Experimentally, Ni2CuSn (Fm-3m) at ambient pressure has a volume of 13.05 Å³/atom (diffraction). We ran SevenNet-0 (machine-learned potential) on Ni2CuSn in F-43m (at 1.5 GPa) and found that its volume per atom is 13.2 Å^3/atom.

We ran PBE+D3(BJ) on 2H-SnS2 in P-3m1 (-1.2% biaxial strain in the (0001) plane) and found that its volume per atom is 22.2 Å^3/atom.